Relaxed structures from a DFT study of Pd on Ge's site in GeSi (F-43m)

They can include metastable forms and reference structures, such as a clean host or a free molecule. Learned potentials proposed many of the starting structures, and made any amorphous part.

A periodic cell (Ge26PdSi27, charge +2), relaxed in r2SCAN:
54
Lattice="-8.3202 0 8.3202 0 8.3202 8.3202 -8.3202 8.3202 0" pbc="T T T"
Ge -2.746 2.761 0.034
Ge -5.549 5.56 0.023
Ge -2.796 0.049 2.803
Ge -5.537 2.802 2.76
Ge -0.058 2.773 2.773
Ge -8.293 5.545 2.799
Ge -2.791 5.559 2.772
Ge -5.565 8.32 2.776
Si -4.159 4.17 4.16
Si -6.938 6.947 4.185
Si -9.716 9.714 4.199
Ge -5.525 0.05 5.517
Ge -8.258 2.77 5.549
Ge -0.033 5.549 5.519
Ge -5.529 5.561 5.543
Ge -2.782 2.801 5.557
Ge -11.078 5.541 5.566
Ge -8.325 8.325 5.566
Ge -5.554 11.08 5.552
Si -6.928 4.188 6.932
Si -9.705 6.938 6.946
Si -4.156 6.954 6.931
Si -12.462 9.71 6.936
Si -6.937 9.707 6.945
Si -9.695 12.48 6.938
Ge -5.567 2.767 8.281
Ge -8.319 5.554 8.321
Ge -2.773 5.559 8.295
Ge -11.092 8.322 8.323
Ge -5.545 8.323 8.318
Ge -8.322 11.094 8.321
Pd -8.318 16.562 8.327
Si -9.71 4.186 9.707
Si -6.933 6.941 9.695
Si -12.484 6.954 9.709
Si -15.296 9.682 9.695
Si -9.703 9.706 9.699
Si -4.175 9.712 9.703
Si -12.484 12.462 9.731
Si -6.946 12.481 9.701
Si -9.73 15.246 9.769
Ge -5.562 5.544 11.078
Ge -8.314 8.324 11.077
Ge -11.084 11.08 11.092
Si -6.922 9.716 12.441
Si -9.708 6.949 12.454
Si -12.48 9.715 12.482
Si -15.231 12.456 12.465
Si -9.725 12.453 12.502
Si -12.479 15.199 12.483
Ge -11.074 8.322 13.866
Si -12.475 12.461 15.237
Si -15.235 15.252 15.195
Si -9.652 9.675 15.268

A periodic cell (Ge63PdSi64, charge +1, atomic moments summing to 0.5 μB), relaxed in r2SCAN:
128
Lattice="-11.0936 0 11.0936 0 11.0936 11.0936 -11.0936 11.0936 0" pbc="T T T"
Pd -0.015 0.008 0.01
Ge -2.764 2.769 0.008
Ge -5.551 5.553 0.005
Ge -8.334 8.338 0.015
Ge -2.765 0.012 2.766
Ge -5.546 2.776 2.775
Ge -0.009 2.768 2.762
Ge -8.315 5.545 2.776
Ge -2.776 5.551 2.776
Ge -11.081 8.33 2.769
Ge -5.542 8.318 2.777
Ge -8.327 11.082 2.767
Si -4.16 4.163 4.16
Si -6.934 6.936 4.16
Si -9.706 9.709 4.169
Si -12.475 12.481 4.165
Ge -5.548 0.01 5.547
Ge -8.315 2.779 5.543
Ge -2.776 2.776 5.547
Ge -11.088 5.552 5.545
Ge -5.546 5.551 5.546
Ge -0.005 5.552 5.549
Ge -13.866 8.325 5.545
Ge -2.778 8.318 5.542
Ge -5.549 11.086 5.545
Ge -8.324 13.87 5.549
Ge -8.316 8.32 5.551
Ge -11.092 11.094 5.553
Si -6.933 4.164 6.933
Si -9.708 6.937 6.934
Si -4.159 6.936 6.935
Si -12.479 9.707 6.937
Si -6.937 9.713 6.938
Si -15.248 12.479 6.937
Si -9.708 12.483 6.937
Si -12.477 15.253 6.934
Ge -8.333 0.023 8.331
Ge -11.083 2.773 8.324
Ge -5.543 2.778 8.316
Ge -13.865 5.549 8.321
Ge -2.776 5.545 8.317
Ge -8.317 5.553 8.318
Ge -16.645 8.329 8.322
Ge -11.093 8.321 8.322
Ge -5.55 8.32 8.316
Ge -0.015 8.339 8.333
Ge -13.863 11.094 8.325
Ge -8.324 11.097 8.324
Ge -2.768 11.084 8.324
Ge -11.092 13.871 8.323
Ge -5.549 13.87 8.322
Ge -8.323 16.646 8.323
Si -9.706 4.17 9.707
Si -12.481 6.937 9.707
Si -6.933 6.937 9.709
Si -15.252 9.708 9.708
Si -9.709 9.709 9.708
Si -4.168 9.71 9.706
Si -18.018 12.485 9.71
Si -12.478 12.485 9.708
Si -6.937 12.484 9.707
Si -15.252 15.255 9.71
Si -9.708 15.26 9.709
Si -12.482 18.028 9.707
Ge -8.324 2.773 11.083
Ge -11.094 5.552 11.092
Ge -5.545 5.552 11.09
Ge -13.866 8.322 11.095
Ge -8.322 8.322 11.093
Ge -2.769 8.331 11.082
Ge -16.635 11.095 11.095
Ge -11.094 11.097 11.094
Ge -5.552 11.096 11.092
Ge -13.864 13.871 11.095
Ge -8.322 13.871 11.092
Ge -11.094 16.647 11.094
Si -12.479 4.169 12.478
Si -15.253 6.936 12.478
Si -9.707 6.936 12.479
Si -18.018 9.709 12.482
Si -12.478 9.709 12.479
Si -6.935 9.707 12.478
Si -20.809 12.468 12.458
Si -15.25 12.484 12.479
Si -9.708 12.485 12.478
Si -4.164 12.481 12.476
Si -18.025 15.259 12.485
Si -12.479 15.26 12.478
Si -6.933 15.253 12.478
Si -15.251 18.034 12.486
Si -9.706 18.027 12.483
Si -12.463 20.814 12.462
Ge -8.321 5.549 13.865
Ge -11.094 8.322 13.865
Ge -5.545 8.326 13.866
Ge -13.864 11.097 13.863
Ge -8.324 11.094 13.862
Ge -16.64 13.871 13.863
Ge -11.095 13.872 13.863
Ge -13.866 16.645 13.865
Si -15.25 9.712 15.249
Si -12.48 12.484 15.248
Si -6.937 12.479 15.248
Si -12.478 6.936 15.252
Si -9.708 9.709 15.25
Si -18.029 12.495 15.251
Si -20.794 15.257 15.253
Si -15.256 15.26 15.253
Si -9.709 15.255 15.251
Si -18.028 18.033 15.256
Si -12.488 18.033 15.25
Si -15.253 20.801 15.253
Ge -8.324 8.329 16.645
Ge -11.096 11.097 16.634
Ge -13.865 13.87 16.637
Ge -16.64 16.646 16.64
Si -12.482 9.709 18.016
Si -15.255 12.495 18.025
Si -9.71 12.486 18.016
Si -18.027 15.262 18.026
Si -12.488 15.258 18.023
Si -20.796 18.038 18.034
Si -15.256 18.033 18.028
Si -18.033 20.806 18.032
Si -12.463 12.47 20.806
Si -15.256 15.259 20.793
Si -18.035 18.038 20.795
Si -20.829 20.839 20.829

A periodic cell (Ge26PdSi27, charge +1, atomic moments summing to 0.5 μB), relaxed in r2SCAN with forces of up to 0.15 eV/Å left:
54
Lattice="-8.3202 0 8.3202 0 8.3202 8.3202 -8.3202 8.3202 0" pbc="T T T"
Ge -2.795 0.059 2.786
Ge -0.022 2.754 2.772
Ge -2.79 5.526 2.772
Ge -8.318 5.569 2.783
Ge -5.532 8.304 2.81
Si -4.17 4.149 4.165
Si -6.936 6.936 4.187
Si -9.705 9.71 4.193
Ge -5.557 0.061 5.537
Ge -2.814 8.307 5.509
Ge -5.554 5.529 5.553
Ge -11.103 5.551 5.554
Ge -0.032 5.579 5.552
Ge -8.328 8.308 5.574
Ge -11.094 11.104 5.56
Ge -5.565 11.09 5.553
Si -6.948 4.143 6.933
Si -4.179 6.938 6.925
Si -12.472 9.715 6.948
Si -6.95 9.716 6.948
Si -9.718 12.5 6.945
Si -9.715 6.926 6.954
Pd -8.346 0.048 8.326
Ge -5.575 2.752 8.312
Ge -8.333 5.517 8.322
Ge -13.886 5.575 8.327
Ge -2.778 5.581 8.315
Ge -11.104 8.311 8.331
Ge -5.563 8.311 8.314
Ge -8.333 11.11 8.324
Ge -2.778 11.073 8.321
Si -9.721 4.141 9.705
Si -12.485 6.934 9.717
Si -6.952 6.927 9.69
Si -15.234 9.629 9.747
Si -9.718 9.717 9.697
Si -4.191 9.716 9.694
Si -12.493 12.475 9.723
Si -6.95 12.503 9.703
Si -9.703 15.29 9.724
Ge -5.567 5.548 11.086
Ge -8.336 8.313 11.07
Ge -11.1 11.092 11.092
Ge -5.565 11.112 11.08
Si -6.956 9.719 12.447
Si -9.729 6.938 12.455
Si -12.494 9.722 12.48
Si -15.255 12.48 12.484
Si -9.73 12.48 12.484
Si -12.497 15.234 12.482
Ge -8.328 11.075 13.864
Si -9.752 9.641 15.205
Si -12.494 12.479 15.239
Si -15.274 15.298 15.261

A periodic cell (Ge63PdSi64, charge +1, atomic moments summing to 0.5 μB), relaxed in r2SCAN:
128
Lattice="-11.0936 0 11.0936 0 11.0936 11.0936 -11.0936 11.0936 0" pbc="T T T"
Ge -5.55 5.553 0.003
Ge -2.763 0.04 2.764
Ge -5.551 2.783 2.774
Ge -2.77 5.537 2.77
Ge -8.32 5.555 2.772
Ge -5.535 8.313 2.776
Ge -11.083 8.354 2.761
Ge -8.277 11.083 2.816
Ge -11.096 13.84 2.757
Si -4.161 4.162 4.161
Si -6.934 6.938 4.159
Si -9.697 9.709 4.177
Si -12.476 12.488 4.178
Ge -5.546 0.023 5.545
Ge -8.318 2.785 5.537
Ge -11.091 5.554 5.542
Ge -5.547 5.553 5.545
Ge -0.005 5.552 5.548
Ge -5.547 11.094 5.545
Ge -2.775 2.785 5.555
Ge -13.865 8.328 5.55
Ge -8.316 8.313 5.559
Ge -11.088 11.095 5.556
Si -6.931 4.162 6.93
Si -9.71 6.93 6.94
Si -4.16 6.938 6.932
Si -12.478 9.711 6.938
Si -6.935 9.713 6.934
Si -15.248 12.484 6.939
Si -9.704 12.489 6.937
Si -12.479 15.262 6.939
Ge -8.33 0.04 8.327
Ge -5.54 2.784 8.317
Ge -13.865 5.546 8.32
Ge -8.322 5.537 8.321
Ge -2.773 5.557 8.32
Ge -16.638 8.33 8.321
Ge -11.093 8.321 8.322
Ge -5.556 8.315 8.315
Ge -13.862 11.097 8.324
Ge -8.322 11.096 8.322
Ge -2.816 11.088 8.273
Ge -11.091 13.875 8.323
Si -9.718 4.148 9.711
Si -12.479 6.934 9.706
Si -6.941 6.932 9.708
Si -15.248 9.711 9.708
Si -9.708 9.709 9.707
Si -4.174 9.714 9.695
Si -18.01 12.486 9.711
Si -12.479 12.489 9.707
Si -6.937 12.489 9.703
Si -15.249 15.261 9.707
Si -9.706 15.264 9.706
Si -12.476 18.036 9.707
Pd -11.1 0.077 11.084
Ge -11.093 5.547 11.093
Ge -5.544 5.552 11.087
Ge -13.864 8.321 11.092
Ge -8.322 8.322 11.093
Ge -19.43 8.357 11.104
Ge -2.747 8.366 11.079
Ge -16.631 11.094 11.098
Ge -11.093 11.099 11.091
Ge -5.555 11.095 11.088
Ge -19.435 13.834 11.089
Ge -2.76 13.845 11.089
Ge -13.864 13.875 11.094
Ge -8.322 13.875 11.091
Ge -11.092 16.65 11.093
Si -12.473 4.148 12.469
Si -15.246 6.931 12.476
Si -9.708 6.935 12.477
Si -18.01 9.71 12.489
Si -12.478 9.71 12.476
Si -6.938 9.712 12.477
Si -20.776 12.391 12.514
Si -15.25 12.489 12.481
Si -9.708 12.489 12.476
Si -4.174 12.488 12.471
Si -18.034 15.246 12.488
Si -12.481 15.265 12.478
Si -6.937 15.261 12.478
Si -15.245 18.046 12.485
Si -9.707 18.036 12.479
Si -12.436 20.864 12.458
Ge -8.323 5.547 13.862
Ge -11.093 8.322 13.863
Ge -5.549 8.33 13.863
Ge -13.864 11.097 13.862
Ge -8.325 11.097 13.86
Ge -16.639 13.87 13.868
Ge -11.095 13.876 13.862
Ge -13.863 16.656 13.864
Si -12.477 6.932 15.244
Si -15.252 9.714 15.25
Si -9.709 9.712 15.247
Si -12.482 12.49 15.247
Si -6.939 12.484 15.245
Si -20.792 15.248 15.249
Si -9.709 15.262 15.248
Si -18.028 18.027 15.249
Si -12.484 18.042 15.25
Si -15.248 20.793 15.248
Si -18.006 12.491 15.274
Si -15.254 15.266 15.252
Ge -13.87 8.315 16.628
Ge -8.321 8.328 16.634
Ge -11.099 11.096 16.63
Ge -19.411 13.872 16.642
Ge -13.869 13.872 16.636
Ge -16.641 16.65 16.639
Si -12.49 9.712 18.01
Si -15.276 12.492 18.002
Si -9.713 12.49 18.008
Si -18.027 15.266 18.027
Si -12.487 15.253 18.024
Si -20.795 18.045 18.03
Si -15.253 18.027 18.028
Si -18.033 20.793 18.029
Ge -11.105 8.361 19.431
Ge -16.642 13.872 19.41
Ge -11.096 13.85 19.417
Ge -19.417 16.656 19.415
Si -12.513 12.417 20.755
Si -15.251 15.251 20.791
Si -18.032 18.043 20.794
Si -20.828 20.862 20.834

A periodic cell (Ge26PdSi27, charge +2), relaxed in HSE06:
54
Lattice="-8.3202 0 8.3202 0 8.3202 8.3202 -8.3202 8.3202 0" pbc="T T T"
Ge -2.753 2.763 0.047
Ge -5.54 5.547 0.029
Ge -2.793 0.059 2.797
Ge -5.542 2.797 2.768
Ge -0.062 2.772 2.767
Ge -8.29 5.544 2.798
Ge -2.787 5.558 2.777
Ge -5.555 8.317 2.772
Si -4.16 4.174 4.159
Si -6.932 6.952 4.176
Si -9.708 9.713 4.199
Ge -5.527 0.059 5.522
Ge -2.778 2.796 5.55
Ge -0.037 5.545 5.525
Ge -5.534 5.558 5.54
Ge -8.259 2.767 5.557
Ge -11.076 5.543 5.564
Ge -8.319 8.317 5.564
Ge -5.553 11.079 5.554
Si -6.929 4.194 6.934
Si -9.707 6.945 6.945
Si -4.164 6.954 6.929
Si -12.453 9.713 6.937
Si -6.938 9.71 6.941
Si -9.698 12.475 6.939
Ge -5.561 2.767 8.272
Ge -2.782 5.55 8.285
Ge -8.318 5.559 8.32
Ge -11.091 8.32 8.328
Ge -5.55 8.321 8.314
Ge -8.318 11.093 8.321
Pd -8.316 16.564 8.327
Si -9.709 4.196 9.704
Si -6.933 6.944 9.697
Si -12.479 6.95 9.709
Si -15.28 9.697 9.697
Si -9.702 9.711 9.698
Si -4.186 9.714 9.704
Si -12.487 12.462 9.734
Si -6.944 12.48 9.703
Si -9.747 15.232 9.764
Ge -5.561 5.545 11.078
Ge -8.32 8.32 11.076
Ge -11.086 11.077 11.092
Si -6.931 9.714 12.441
Si -9.708 6.953 12.461
Si -12.48 9.718 12.483
Si -15.23 12.458 12.466
Si -9.727 12.454 12.5
Si -12.478 15.203 12.482
Ge -11.081 8.316 13.87
Si -12.468 12.461 15.231
Si -15.217 15.235 15.197
Si -9.672 9.687 15.27

A periodic cell (Ge26PdSi27, charge +1, net moment 1 μB), relaxed in HSE06:
54
Lattice="-8.3202 0 8.3202 0 8.3202 8.3202 -8.3202 8.3202 0" pbc="T T T"
Ge -2.776 0.06 2.778
Ge -5.551 2.787 2.768
Ge -2.768 5.525 2.771
Ge -8.304 5.566 2.777
Ge -5.505 8.293 2.818
Ge -8.328 11.067 2.764
Si -4.159 4.158 4.16
Si -6.926 6.935 4.184
Si -9.697 9.716 4.189
Ge -5.544 0.06 5.542
Ge -2.812 8.3 5.505
Ge -2.767 2.79 5.554
Ge -11.086 5.545 5.556
Ge -5.548 5.525 5.554
Ge -8.315 8.315 5.562
Ge -5.551 11.09 5.554
Si -6.943 4.143 6.936
Si -9.699 6.931 6.943
Si -4.177 6.94 6.925
Si -12.454 9.715 6.944
Si -6.938 9.716 6.941
Si -9.7 12.494 6.939
Pd -8.327 0.07 8.316
Ge -8.32 5.528 8.32
Ge -13.87 5.571 8.338
Ge -2.761 5.58 8.302
Ge -11.081 8.314 8.326
Ge -5.557 8.315 8.317
Ge -13.884 11.062 8.31
Ge -8.318 11.104 8.322
Ge -2.763 11.07 8.32
Si -9.702 4.143 9.699
Si -12.46 6.936 9.716
Si -6.941 6.931 9.697
Si -9.701 9.716 9.7
Si -4.182 9.719 9.694
Si -12.481 12.476 9.719
Si -6.936 12.494 9.705
Si -9.679 15.293 9.71
Si -15.215 9.608 9.757
Ge -5.555 5.546 11.085
Ge -8.322 8.316 11.079
Ge -11.087 11.09 11.089
Si -9.713 6.94 12.458
Si -12.48 9.727 12.48
Si -6.946 9.72 12.456
Si -15.242 12.478 12.482
Si -9.717 12.481 12.48
Si -12.48 15.228 12.481
Ge -8.338 5.577 13.873
Ge -8.322 11.075 13.869
Si -9.752 9.639 15.195
Si -12.479 12.479 15.244
Si -15.26 15.294 15.273

A periodic cell (Ge26PdSi27, charge +2), relaxed in DD-RSH-CAM:
54
Lattice="-8.3202 0 8.3202 0 8.3202 8.3202 -8.3202 8.3202 0" pbc="T T T"
Ge -2.746 2.758 0.044
Ge -5.544 5.551 0.025
Ge -2.793 0.058 2.797
Ge -5.542 2.799 2.766
Ge -0.063 2.77 2.764
Ge -8.292 5.544 2.799
Ge -2.787 5.559 2.777
Ge -5.559 8.32 2.769
Si -4.16 4.173 4.16
Si -6.932 6.952 4.175
Si -9.709 9.713 4.2
Ge -5.527 0.058 5.522
Ge -0.035 5.546 5.524
Ge -5.533 5.559 5.54
Ge -8.257 2.764 5.56
Ge -2.778 2.797 5.552
Ge -11.075 5.542 5.566
Ge -8.319 8.317 5.564
Ge -5.552 11.079 5.553
Si -6.928 4.195 6.934
Si -9.707 6.945 6.946
Si -4.161 6.955 6.929
Si -12.454 9.713 6.938
Si -6.938 9.71 6.941
Si -9.697 12.478 6.94
Ge -5.567 2.763 8.275
Ge -8.318 5.559 8.32
Ge -2.779 5.554 8.289
Ge -11.093 8.32 8.329
Ge -5.548 8.321 8.313
Ge -8.318 11.094 8.321
Pd -8.316 16.561 8.327
Si -9.71 4.196 9.704
Si -6.932 6.945 9.696
Si -12.482 6.951 9.709
Si -15.291 9.689 9.691
Si -9.703 9.712 9.698
Si -4.184 9.715 9.702
Si -12.488 12.461 9.731
Si -6.945 12.483 9.703
Si -9.741 15.238 9.763
Ge -5.562 5.544 11.077
Ge -8.32 8.32 11.076
Ge -11.087 11.077 11.092
Si -6.93 9.715 12.44
Si -9.709 6.953 12.461
Si -12.48 9.715 12.483
Si -15.232 12.456 12.464
Si -9.725 12.451 12.503
Si -12.478 15.203 12.482
Ge -11.077 8.32 13.873
Si -12.468 12.46 15.235
Si -15.224 15.243 15.198
Si -9.66 9.679 15.275

A periodic cell (Ge26PdSi27, charge +1, net moment 1 μB), relaxed in DD-RSH-CAM:
54
Lattice="-8.3202 0 8.3202 0 8.3202 8.3202 -8.3202 8.3202 0" pbc="T T T"
Ge -2.777 0.06 2.778
Ge -5.552 2.788 2.767
Ge -2.767 5.524 2.77
Ge -8.306 5.57 2.775
Ge -5.508 8.295 2.815
Ge -8.327 11.065 2.761
Si -4.159 4.158 4.16
Si -6.926 6.935 4.184
Si -9.697 9.717 4.189
Ge -5.544 0.06 5.542
Ge -2.808 8.303 5.508
Ge -2.766 2.792 5.555
Ge -11.085 5.545 5.556
Ge -5.548 5.524 5.554
Ge -8.315 8.314 5.562
Ge -5.551 11.091 5.554
Si -6.944 4.142 6.936
Si -9.699 6.932 6.943
Si -4.176 6.94 6.925
Si -12.454 9.716 6.944
Si -6.938 9.716 6.942
Si -9.699 12.497 6.94
Pd -8.325 0.063 8.317
Ge -8.32 5.528 8.32
Ge -13.872 5.574 8.335
Ge -2.76 5.583 8.304
Ge -11.082 8.314 8.326
Ge -5.556 8.315 8.317
Ge -13.887 11.06 8.312
Ge -8.318 11.105 8.322
Ge -2.759 11.067 8.317
Si -9.701 4.141 9.698
Si -12.461 6.935 9.716
Si -6.941 6.931 9.697
Si -9.701 9.716 9.7
Si -4.181 9.72 9.693
Si -12.481 12.475 9.717
Si -6.937 12.497 9.704
Si -9.677 15.3 9.708
Si -15.222 9.603 9.751
Ge -5.555 5.545 11.084
Ge -8.322 8.315 11.08
Ge -11.086 11.091 11.089
Si -9.714 6.94 12.459
Si -12.48 9.726 12.48
Si -6.946 9.72 12.455
Si -15.244 12.477 12.481
Si -9.715 12.48 12.481
Si -12.48 15.228 12.481
Ge -8.335 5.58 13.874
Ge -8.324 11.071 13.873
Si -9.743 9.631 15.203
Si -12.479 12.478 15.246
Si -15.263 15.3 15.274

A periodic cell (Ge26PdSi27, net moment 2 μB), relaxed in DD-RSH-CAM:
54
Lattice="-8.3202 0 8.3202 0 8.3202 8.3202 -8.3202 8.3202 0" pbc="T T T"
Ge -5.553 5.546 0.011
Ge -2.727 0.012 2.73
Ge -5.539 2.763 2.779
Ge -8.309 5.542 2.772
Si -6.927 6.947 4.148
Si -4.161 4.17 4.159
Si -9.696 9.713 4.157
Ge -2.784 2.761 5.538
Ge -0.016 5.54 5.546
Ge -5.546 5.556 5.545
Ge -8.315 8.316 5.545
Ge -5.593 0.012 5.59
Ge -8.324 2.774 5.557
Ge -11.09 5.548 5.552
Si -6.931 4.168 6.931
Si -9.704 6.942 6.937
Si -4.147 6.949 6.923
Si -12.486 9.711 6.944
Si -6.93 9.71 6.932
Si -9.714 12.464 6.926
Pd -8.313 0.026 8.325
Ge -11.08 2.77 8.316
Ge -5.555 2.777 8.324
Ge -8.319 5.545 8.321
Ge -2.768 5.545 8.304
Ge -11.099 8.315 8.325
Ge -5.541 8.316 8.316
Ge -8.32 11.086 8.321
Si -9.631 15.228 9.638
Si -9.71 4.168 9.708
Si -12.496 6.949 9.715
Si -6.934 6.942 9.704
Si -15.277 9.691 9.695
Si -9.71 9.709 9.709
Si -4.154 9.713 9.697
Si -12.48 12.48 9.716
Si -6.928 12.469 9.712
Ge -8.317 2.781 11.09
Ge -11.098 5.556 11.092
Ge -5.547 5.551 11.092
Ge -8.324 8.316 11.097
Ge -13.878 8.351 11.086
Ge -11.096 11.087 11.102
Si -9.716 6.947 12.489
Si -12.477 9.696 12.483
Si -6.944 9.715 12.483
Si -15.244 12.481 12.479
Si -9.71 12.48 12.485
Si -12.477 15.254 12.483
Ge -11.078 8.351 13.878
Ge -13.859 11.087 13.863
Si -9.676 9.682 15.275
Si -12.475 12.479 15.25
Si -15.332 15.227 15.319

A periodic cell (Ge26PdSi27), relaxed in DD-RSH-CAM with forces of up to 0.15 eV/Å left:
54
Lattice="-8.3202 0 8.3202 0 8.3202 8.3202 -8.3202 8.3202 0" pbc="T T T"
Ge -2.743 5.471 2.746
Ge -2.761 0.067 2.762
Ge -8.322 5.611 2.751
Ge -8.27 11.03 2.769
Ge -5.435 8.266 2.887
Si -4.16 4.146 4.16
Si -6.909 6.911 4.2
Si -9.69 9.719 4.191
Ge -11.096 5.554 5.545
Ge -2.865 8.277 5.453
Ge -5.563 0.068 5.554
Ge -5.569 5.471 5.582
Ge -8.309 8.306 5.562
Ge -11.082 11.111 5.564
Ge -5.555 11.109 5.561
Si -9.697 6.923 6.945
Si -4.188 6.917 6.915
Si -6.939 9.719 6.943
Si -9.701 12.518 6.938
Si -6.967 4.068 6.951
Si -12.458 9.715 6.952
Pd -8.32 0.242 8.324
Ge -8.321 5.501 8.319
Ge -13.903 5.617 8.316
Ge -2.732 5.62 8.323
Ge -11.082 8.306 8.331
Ge -5.557 8.306 8.312
Ge -8.317 11.119 8.323
Ge -13.89 11.02 8.367
Si -9.604 15.393 9.645
Si -9.684 4.068 9.678
Si -12.447 6.911 9.727
Si -6.946 6.923 9.693
Si -9.699 9.72 9.699
Si -4.177 9.723 9.68
Si -12.473 12.495 9.705
Si -6.934 12.523 9.707
Si -15.157 9.487 9.831
Ge -5.547 5.553 11.093
Ge -8.328 8.307 11.08
Ge -11.082 11.109 11.083
Ge -5.557 11.108 11.077
Si -9.728 6.918 12.446
Si -6.957 9.728 12.453
Si -12.472 9.757 12.488
Si -15.252 12.5 12.495
Si -9.707 12.511 12.459
Si -12.481 15.257 12.48
Ge -8.32 5.616 13.898
Ge -8.392 11.046 13.856
Si -9.796 9.534 15.135
Si -12.494 12.507 15.258
Si -15.334 15.395 15.338
Ge -11.086 11.036 16.571
